Simulation summary

wurtzite CdSe [P63mc], -2.25% uniaxial strain along [11-20]; WC; strain energy: 2.025 meV per atom; σ_uniaxial (tensile > 0): -0.933 GPa
MoTiRu2Si4 [Pm]; TPSS; computed band gap: 0.0 eV
half-Heusler SnAuMg [F-43m]; DFT-PBEsol; V/N: 22 A^3/atom [observed: volume 21.95 Å³/atom (diffraction)]
Cs2ZnCl4 [I4/mmm]; r2SCAN+D3(BJ)-ATM; average electron effective mass: 0.55 m_0
W4Ti2CN5 [P3m1]; DFT-PBEsol; V/N: 10 A^3/atom
Al5P2As2Sb [R3m]; rSCAN (remark: doubtful: it includes the strain energy of another functional's geometry); E_form: -0.6 eV/atom
Zn3CdS4 [R3m]; DFT-r2SCAN; low-frequency dielectric constant: 9
Sc3C2 [C2/m]; HISS; computed band gap: 0.0 eV
Al2Se5 [I4/m]; DFT (LDA); K0: 30 GPa
Al2ScYN4 [C2/m], +2.4% biaxial strain in the (010) plane, other dimensions held; DFT-r2SCAN; lowest Γ-point phonon frequency excluding acoustic modes (imaginary reported as negative): 158.1 1/cm; mean electronic dielectric constant ε∞: 7.181; orientationally averaged refractive index in the long-wavelength limit: 2.680
MgSrPCl [P3m1]; LDA (VWN); average electron effective mass: 0.56 m_0
ZnP2 [P63/mmc], on the lattice of HgP2; DFT-HSE06 (remark: doubtful: it relaxed to a cell whose proportions differ from the given one's by over 8%; without LO-TO splitting); highest optical phonon frequency at Γ: 541 1/cm
TiZnO3 [Cmc21], +1.5% uniaxial strain along [010]; DFT-r2SCAN; V/N: 11 A^3/atom
AlCsTe2 [C2]; DFT-PBEsol; ΘD (elastic): 89.68 K
AlAgO2 [I-42d]; TPSS; E_form: -1.9 eV/atom
CdPb6Se7 [I4/mmm]; DFT-r2SCAN; V/N: 29 A^3/atom
Mg4SSe3 [Pm-3m], -1.6% uniaxial strain along [110]; optPBE-vdW; V/N: 20 A^3/atom
CoTe [P63/mmc]; DFT-PBEsol; V/N: 17 A^3/atom
IrCoLaGe2 [I-4m2]; DFT-r2SCAN; ρ × λ parallel to the c axis: 10.11 10⁻¹⁶ Ω m²
Ga2PSb [Cm]; DFT-HSE06; computed Eg^dir: 1.106 eV
Sr2NH [P-3m1]; DFT-r2SCAN; E_form: -0.7 eV/atom
AlScCl6 [C2]; optB88-vdW; E_form: -2.1 eV/atom
CuLiPd6Pt4 [I4/mmm]; DFT-r2SCAN; V/N: 14 A^3/atom
Al2Ga2N3P [Cm]; MACE-MPA-0 (machine-learned potential); K0: 121 GPa
GaPt2Zn [I4/mmm]; DFT-r2SCAN; electronic density of states near the Fermi level (within about 0.2 eV): 0.208 states/eV per atom; mean magnitude of the group velocity on the Fermi surface: 11.52 10⁵ m/s; direction-averaged Drude plasma frequency: 7.466 eV; Drude plasma frequency for light polarized in the basal plane: 6.132 eV; c-axis Drude plasma frequency: 9.593 eV; directionally averaged resistivity–mean free path product: 11.17 10⁻¹⁶ Ω m²
Li2BaP2 [I4/mmm]; MN15; computed Eg^dir: 2.235 eV
Sr2BaSiO5 [Fmmm]; SG4; computed band gap: 3.3 eV
BiGaSr2O6 [C2/m]; MACE-MPA-0 (machine-learned potential); V/N: 14 A^3/atom
In2Rh [P4/mmm], on the lattice of CoIn2; DFT-HSE06; electronic density of states near the Fermi level (within about 0.2 eV): 0.339 states/eV per atom; mean magnitude of the group velocity on the Fermi surface: 10.23 10⁵ m/s
cubic spinel In2ZnO4; DFT-r2SCAN; low-frequency dielectric constant: 11
Ga2CdO4 [Imma]; DFT-PBEsol; directionally averaged hole effective mass (harmonic mean): 1.201 m_0; Voigt–Reuss–Hill shear modulus: 65.65 GPa; Hill-averaged Young's modulus: 175.1 GPa; maximum zone-centre phonon frequency ω_max of the modelled cell: 663.8 1/cm; Poisson's ratio νH in the Hill approximation: 0.333; longitudinal wave velocity of the polycrystalline aggregate: 6.313 km s⁻¹
GaInCu2Te4 [I-4]; DFT-PBEsol (remark: without LO-TO splitting); highest optical phonon frequency at Γ: 195 1/cm